DFT results

With DFT-HSE06, we obtain for a sheet of InGaS2 a computed smallest direct gap of 3.196 eV.
Calculations on ordered Hf<sub>0.25</sub>Zr<sub>0.5</sub>Ti<sub>0.25</sub>O<sub>2</sub> in C222 (-3% uniaxial strain along [100], other dimensions held) with DFT-r2SCAN yield a computed smallest direct gap of 3.588 eV.
Calculations on InAlSb2 in P3m1 (-0.5% biaxial strain in the (0001) plane) with DFT-HSE06 yield a computed smallest direct gap of 1.034 eV.
With DFT (LDA), we obtain for ordered Si<sub>0.5</sub>Ge<sub>0.5</sub> in R-3m a computed smallest direct gap of 0.220 eV.
With DFT-HSE06, we obtain for Ag3VO4 in C2/c a computed smallest direct gap of 2.462 eV.
With HSE06@PBE, we obtain for Mg<sub>2</sub>AsI in R3m (+1.5% uniaxial strain along [11-20]) a computed smallest direct gap of 1.440 eV.
Calculations on BN in Fmm2 (+1.5% biaxial strain in the (010) plane) with DFT (LDA) yield a computed smallest direct gap of 4.319 eV. Experimentally, BN (hexagonal (layered), P63/mmc) has a smallest direct gap of 6.42 eV (film, 300 K, photocurrent excitation spectroscopy).
Calculations on Ga6InAlN8 in P-42m (+0.5% biaxial strain in the (001) plane) with HSE06@PBE yield a computed smallest direct gap of 2.756 eV.
With HSE03, we obtain for Mg2Pb3Se5 in I4/mmm (+0.8% uniaxial strain along [100]) a computed smallest direct gap of 1.028 eV.
With DFT-r2SCAN, we obtain for an atomically thin sheet of GeBi<sub>2</sub>Te<sub>4</sub> (+2% uniaxial strain along a shortest lattice vector, other dimensions held) a computed smallest direct gap of 0.633 eV.
With HSE06@PBE, we obtain for InGaS<sub>3</sub> in Cm (+0.75% biaxial strain in the (010) plane) a computed smallest direct gap of 2.077 eV. Experimentally, unstrained InGaS3 (P61) has a band gap of 2.73 eV (imaging spectroscopic ellipsometry).
With PBE0@PBE, we obtain for GaAl4P3As2 in Imm2 (+3% biaxial strain in the (001) plane, other dimensions held) a computed smallest direct gap of 2.860 eV.
Calculations on Mg<sub>2</sub>HgZn<sub>3</sub>Te<sub>6</sub> in P3m1 with DFT-PBEsol yield a computed smallest direct gap of 0.513 eV.
Calculations on Y2CdP2Br2 in R3m with TPSS yield a computed smallest direct gap of 0.596 eV.
Calculations on Al4TeSe2S in P3m1 (on the lattice of Ga4TeSe2S) with PBE0@PBE yield a computed smallest direct gap of 2.836 eV.
Calculations on an atomically thin sheet of ordered As<sub>2</sub>S<sub>1.5</sub>Se<sub>1.5</sub> (on the lattice of Sb4S3Se3) with HSE06@PBE yield a computed smallest direct gap of 1.072 eV.
With HSE06@PBE, we obtain for nitratine (NaNO3) in R-3c (+1.5% shear strain between [0001] and [11-20]) a computed smallest direct gap of 5.500 eV.
Calculations on Ga3AlAs3Sb in Cm (+5.4% shear strain between [010] and [100]) with HSE06@PBE yield a computed smallest direct gap of 0.979 eV.
Calculations on wurtzite GaP in P63mc with HSE06@PBE yield a computed smallest direct gap of 2.157 eV. Experimentally, GaP (P63mc) has a band gap of 2.19 eV (nanostructure, film, 10 K, photoluminescence excitation).
With DFT-r2SCAN, we obtain for ordered Sn<sub>0.5</sub>Ge<sub>0.25</sub>Si<sub>0.25</sub>O<sub>2</sub> in Pmmm a computed smallest direct gap of 2.075 eV.
With DFT-r2SCAN, we obtain for Zr<sub>2</sub>PtNiGe<sub>2</sub> in P-4m2 a computed smallest direct gap of 0.836 eV.
With GW (G₀W₀@PBE), we obtain for ordered Ba<sub>0.5</sub>Sr<sub>0.5</sub>TiO<sub>3</sub> in P4/mmm a computed smallest direct gap of 3.454 eV. When Ba0.5Sr0.5TiO3 (alloy, Pm-3m) is measured, the smallest direct gap is 3.96 eV (film, optical transmittance).
Calculations on ordered In<sub>0.5</sub>Ga<sub>0.5</sub>S<sub>0.5</sub>Se<sub>0.5</sub> in Pm with PBE+D3(BJ) yield a computed smallest direct gap of 0.703 eV.
With GW (G₀W₀@PBE), we obtain for ordered Mg<sub>0.5</sub>Zn<sub>0.5</sub>O in P3m1 a computed smallest direct gap of 3.091 eV. In experiments on Mg0.5Zn0.5O (alloy, P63mc), the band gap is 4.5 eV (film).